| Formula | Symmetry | Case | Theory | Remark | Result | observed |
|---|---|---|---|---|---|---|
| BiSbSe₃ | R3m | 2D form, 2 layers | r2SCAN+D3(BJ) | - | cleaving energy 0.32 J m⁻² | - |
| Si9C | R3m | (11-20) surface, 3.7 Å film | DFT-PBEsol | - | CBM depth below vacuum 4.56 eV | - |
| ordered Si₂.₅Ge₀.₅N₄ | Cc | - | DFT-r2SCAN | - | lattice constant a 7.805 Å; length of lattice vector b 13.56 Å; c-axis lattice parameter 5.675 Å; conventional-cell β 90.60 ° | - |
| SnSi₂Ge₃(1 0 0) surface | Pmn2₁ | 4.0 Å film, hydrogen-capped | DFT-PBEsol | - | IP 4.99 eV | - |
| In₆Se₅S | Cm | - | LAK | - | calculated minimum direct band gap 1.165 eV | - |
| 8H-ZnS | - | arsenic incorporated on the sulfur sublattice (site 2 of 4), 1 in 24 | DFT-PBEsol | - | lattice constant a 3.783 Å; c-axis lattice parameter 24.88 Å; mean dopant–neighbour distance over the 4 closest atoms 2.381 Å; ΔV_atom/V_atom 0.628 % | - |
| β-PbO | Pbcm | - | DFT-r2SCAN | doubtful: it includes the strain energy of another functional's geometry | ΔHf -1.22 eV atom⁻¹ | formation enthalpy -1.13 eV/atom (massicot, 298.15 K) |
| zinc-blende GaN | F-43m | As substituting for N, 1 in 27 | DFT-PBE | - | calculated max. energy gap near EF 0.863 eV; calculated gap between the highest occupied and lowest unoccupied levels 0.863 eV | undoped GaN (sphalerite, F-43m): band gap 3.27 eV |
| ordered AgIn₀.₅Al₀.₅Se₂ | I4̄ | - | PBE+D3(BJ) | doubtful: it includes the strain energy of another functional's geometry | ΔHf -0.45 eV atom⁻¹ | - |
| Mg₂Cd₄SeTe₅ | Cm | - | DFT-r2SCAN | doubtful: it includes the strain energy of another functional's geometry | E_mix (ref. Cd₆SeTe₅ and Mg₆SeTe₅, both Cm) 3.858 meV per atom | - |
| SnGeSb2Te5 | Cm | (010) surface, 12.2 Å film | DFT-PBE | doubtful: it includes the strain energy of another functional's geometry | surface energy per unit area 0.12 J m⁻² | - |
| Hf₂ZrSTe₅ | Cm | - | rev-vdW-DF2 | - | ΔHf -0.98 eV atom⁻¹ | - |
| chalcopyrite BeSiAs₂ | - | neutral silicon antisite on the beryllium site, 32-atom cell, from the pure elements | r2SCAN+D3(BJ) | doubtful: it includes the strain energy of another functional's geometry | ΔEf 2.74 eV | - |
| Nb₅V₂(1 0 0) surface | C2/m | 4.6 Å film | DFT-r2SCAN | doubtful: it includes the strain energy of another functional's geometry | surface energy per unit area 2.32 J m⁻² | - |
| ordered In₀.₆₂₅Ga₀.₃₇₅Te | C2 | - | DFT-PBEsol | - | ΔHf -0.24 eV atom⁻¹ | - |
| NaCl-type RbH | - | - | DFT-PBEsol | - | lattice constant a 5.926 Å; volumetric mass density 2.760 g/cm3; mean nearest-neighbour (NN) spacing 2.963 Å; average distance between Rb and its 6 nearest neighbours 2.963 Å | a = 6.05 Å (powder, 300 K), density 2.6 g/cm³ (rock salt, direct determination) |